Calculated properties

According to SOGGA11, Sm2Ni2In (Cmmm) has a DOS within ~0.2 eV of EF of 3.151 states/eV per atom, a spin polarisation near the Fermi level of 80.67 % and a maximum atom-resolved spin moment of 5.346 Bohr magnetons.

According to r2SCAN, a sheet of ScAlCl6 (+0.75% in-plane biaxial strain) (remark: doubtful) has a hole effective mass (harmonic mean over directions) of 1.607 m_0.

At the rVV10 level, C14H18Cu2Cl4N2 (C2/m) (remark: doubtful: the gap is so narrow that the bands may be crossed or inverted) shows a calculated band-gap energy of 0.1 eV.

At the HSE06 level, NaCdBr3 (R-3) (remark: doubtful: it includes the strain energy of another functional's geometry) shows an E_f of -1.3 eV atom⁻¹.

According to PBEsol+D3, HZn2PSe5 (P-1) (remark: doubtful) has a me* of 1.21 m_0.

According to r2SCAN, Pd4InGa5 (Cm) (+2.25% shear, axes [010] and [100]) has a mean NN distance of 2.569 Å, a shortest Ga–neighbor distance in the first coordination shell of 2.524 Å and a maximum distance from Ga to its first-shell neighbors of 3.170 Å.

In the lab, KNbO3 (P4mm) at ambient pressure shows a volume of 12.98 Å³/atom (diffraction). At the r2SCAN level, cubic perovskite potassium niobium oxide (P = 4 GPa) shows an atomic volume of 13 Å3/atom.

At the vdW-DF2 level, MgCoSn2 (Cmcm) shows an atomic volume of 22 Å3/atom.

At the PBEsol+DMFT level, CrCdO2 (R-3m) shows a largest paramagnetic-state d-shell local moment at long times of 2.874 Bohr magnetons and a highest instantaneous on-site magnetic moment of the d electrons of 3.042 Bohr magnetons.

At the r2SCAN level, Ag3BiSe4 (I-42m) (+2.4% equibiaxial strain in (001), other strain components zero) shows a calculated band-gap energy of 0.0 eV.

At the HSE12 level, Fe7Ir (P4/mmm) (remark: doubtful) shows an atomic volume of 13 Å3/atom.

At the HSE06 level, Zr6AlCrO2 (Amm2) (P = 2 GPa) shows a calculated band-gap energy of 0.0 eV.

At the PBEsol level, UMo4C4 (I4/m) (remark: without LO-TO splitting) shows a highest phonon wavenumber at q = 0 (without LO–TO splitting) of 712 cm⁻¹.

According to PET-OMat-S (machine-learned potential), CrRh5 (P4/mmm) has a lowest optical-branch frequency at the BZ center (negative for an imaginary mode) of 92.90 cm⁻¹.

According to HSE06, Ca2MgGeN (P4/mmm) has an E_f of -0.6 eV atom⁻¹.

According to LAK, Rh3IrAl4 (P4/mmm) has an atomic volume of 14 Å3/atom.

According to LDA, MoTi3S4Se4 (P3m1) (on the lattice of MoSn3S4Se4) has a DOS within ~0.4 eV of EF of 0.640 states/eV per atom.

At the PBEsol level, Zn3Sn3S4Se2 (C2/m) shows a Zn-site bond length averaged over the 6 nearest neighbours of 2.609 Å.

At the AM05 level, MnFe3N4 (P-43m) shows an atomic volume of 9 Å3/atom.

At the r2SCAN level, Sn5SSe3Te (I4mm) (uniaxial strain ε = +1% along [001]) shows a strain energy Es of 0.565 meV/atom and a stress along the uniaxial loading direction (positive for tension) of 0.657 GPa.

In experiments on unstrained K2TeBr6 (P21/c), the optical gap is 2.17 eV (optical). According to MGGAC, cubic K2TeBr6 (Fm-3m) (-3% uniaxial strain along [001]) has a calculated band-gap energy of 2.4 eV.

According to r2SCAN, RbMoBr6 (R-3m) has a total magnetic moment per atom of 0.1 μ_B/atom.

According to PBEsol, BAl4As4Sb (I-4m2) has a θD from elastic constants of 371.7 K.

At the HSE06 level, CsKCdPb (Ama2) shows a calculated band-gap energy of 0.5 eV.

According to r2SCAN, Ruddlesden–Popper Sr3V2O7 (I4/mmm) (+3.6% uniaxial strain along [100], other dimensions held) has a calculated band-gap energy of 0.0 eV.

At the TASK level, trirutile-type lithium hexafluorotitanate (+2.4% isotropic strain within the (100) plane) (remark: doubtful: the run may have ended in a false, metastable or unconverged electronic or spin state) shows a hole effective mass (harmonic mean over directions) of 4.304 m_0.

At the PET-OMat-S (machine-learned potential) level, MgZn3O4 (Pm) (uniaxial strain ε = +1.5% along [001]) shows an atomic volume of 12 Å3/atom.

At the SCAN level, Kr (Fm-3m) (+3% biaxial strain in the (111) plane) shows a hole effective mass (harmonic mean over directions) of 2.897 m_0.

According to MACE-MPA-0 (machine-learned potential), TaZnIn2 (P4/mmm) has an atomic volume of 19 Å3/atom.

According to LDA, Ni5Al3 (P3m1) (ferromagnetically ordered) has a total magnetic moment per atom of 0.1 μ_B/atom.

According to r2SCAN+D3(BJ), C3H20Cl2N2O5Pt (P-1) has a lowest optical-branch frequency at the BZ center (negative for an imaginary mode) of -128.5 cm⁻¹.

According to r2SCAN+D3(BJ), Ta2Sn3Te10 (P-3m1) has a DOS within ~0.4 eV of EF of 0.487 states/eV per atom.